Within r²SCAN+SOC, gold copper aluminum sulfide (AuCu₂AlS₄) in I-42m is found to have a DOS near E_F (about ±0.4 eV) of 0.595 states/eV per atom.

A neutral Al vacancy (2-fold site) in RuAl5 in I4/mcm (24-atom cell) was studied in DFT-LDA, where its DOS near E_F (about ±0.4 eV) equals 0.491 states/eV per atom.

A neutral missing Ti atom (VTi) in titanium tantalum nickel silicide (TiTaNi₂Si₂) in Amm2 (24-atom cell) was studied in optB86b-vdW, where its DOS near E_F (about ±0.4 eV) equals 0.706 states/eV per atom.

Within hybrid DFT (HSE06), Co2FeSi in Fm-3m is found to have a DOS near E_F (about ±0.4 eV) of 0.114 states/eV per atom and a maximum local spin moment of 3.314 μB. Measurements on Co2FeSi (Fm-3m) find an ordered moment of 2.6 μB (L2_1 full Heusler, for Fe, 300 K, XMCD at L2).

Within r²SCAN+SOC, a neutral missing Ta atom (VTa) in Ta-Ir compound TaIr₇ in Fm-3m (32-atom cell) is found to have a DOS near E_F (about ±0.4 eV) of 0.778 states/eV per atom.

Pb replacing Ag (PbAg) (next to 10 Ag and 2 Sn) in Ag-Sn compound Ag₅Sn in R32 (1 in 20) was studied in DFT (r2SCAN), where its DOS near E_F (about ±0.4 eV) equals 0.267 states/eV per atom.

Zr replacing Ti (ZrTi) (site 3 of 4) in Ti₅Nb₃CN₇ in Cm (1 in 10) was studied in DFT (r2SCAN), where its DOS near E_F (about ±0.4 eV) equals 0.382 states/eV per atom.

Mn replacing Mo (MnMo) in Sc-Mo-Ni compound ScMoNi₆ in Pmm2 (1 in 4) was studied in r²SCAN+rVV10, where its DOS near E_F (about ±0.4 eV) equals 0.830 states/eV per atom, its electron spin polarization in an energy window around E_F equals -6.47 %, its net spin magnetic moment per cell equals 5.533 μB and its maximum local spin moment equals 3.699 μB.

Neutral antisite W on the vanadium sublattice (W_{V}) in vanadium tungsten silicide (V₂WSi₆) in C222 (36-atom cell) was studied in hybrid DFT (HSE06), where its DOS near E_F (about ±0.4 eV) equals 0.259 states/eV per atom.

Within DFT (PBEsol), a neutral Os self-interstitial (Osᵢ) in yttrium osmium silicide (YOs₂Si₂) in I4/mmm (25-atom cell) is found to have a DOS near E_F (about ±0.4 eV) of 0.550 states/eV per atom.

Within DFT (PBEsol), the Nb-W compound NbW in P4/nmm is found to have a DOS near E_F (about ±0.4 eV) of 0.642 states/eV per atom.

Sc3Pd2 in R-3 was studied in r²SCAN-L, where its DOS near E_F (about ±0.4 eV) equals 1.091 states/eV per atom.

Within hybrid DFT (HSE06), Ta substituting for Zr (11-fold site) in Hf2Zr7 in P-62m (1 in 21) is found to have a DOS near E_F (about ±0.4 eV) of 0.847 states/eV per atom.

Within rSCAN, Ge₇C in P-43m is found to have a DOS near E_F (about ±0.4 eV) of 0.076 states/eV per atom.

Within DFT (PBEsol), Cr replacing Fe (CrFe) in full-Heusler FeCo₂Ga (1 in 8) is found to have a DOS near E_F (about ±0.4 eV) of 0.531 states/eV per atom, an electron spin polarization in an energy window around E_F of 14.00 %, a net spin magnetic moment per cell of 38.09 μB and a maximum local spin moment of 2.772 μB.

Bi replacing Ni (BiNi) in hafnium nickel silicide (HfNi₂Si₂) in I4/mmm (25% Bi) was studied in r²SCAN+SOC, where its DOS near E_F (about ±0.4 eV) equals 0.434 states/eV per atom.

Within r²SCAN+rVV10, Pt substituting for Pd in SrMgPdSi2 in I-4m2 (1 in 5) is found to have a DOS near E_F (about ±0.4 eV) of 0.325 states/eV per atom.

the Mn-Cu-Ga compound MnCuGa in P6₃/mmc was studied in BEEF-vdW, where its DOS near E_F (about ±0.4 eV) equals 0.563 states/eV per atom, its electron spin polarization in an energy window around E_F equals -32.74 % and its maximum local spin moment equals 2.959 μB.

the Ta-In compound Ta₇In in Cmmm was studied in DFT-LDA, where its DOS near E_F (about ±0.4 eV) equals 0.846 states/eV per atom.

Within AM05, Ti₆NO₂ in P-31m is found to have a DOS near E_F (about ±0.4 eV) of 0.696 states/eV per atom.

Within hybrid DFT (HSE06), a neutral missing Si atom (VSi) in scandium cobalt silicide (Sc₂CoSi₂) in P4/mbm (30-atom cell) is found to have a DOS near E_F (about ±0.4 eV) of 0.500 states/eV per atom.

Pb replacing vanadium (Pb_{V}) in 1T-VS₂ (1 in 9) was studied in r²SCAN+D3(BJ), where its DOS near E_F (about ±0.4 eV) equals 0.446 states/eV per atom, its electron spin polarization in an energy window around E_F equals 72.61 %, its net spin magnetic moment per cell equals 7.886 μB and its maximum local spin moment equals 1.357 μB.

Within DFT-LDA, magnesium titanium carbide (MgTi₂C) in R3m is found to have a DOS near E_F (about ±0.4 eV) of 0.750 states/eV per atom.

Within vdW-DF3-opt2, TaTi₃Si₂Ge₂ in Pmm2 is found to have a DOS near E_F (about ±0.4 eV) of 0.578 states/eV per atom.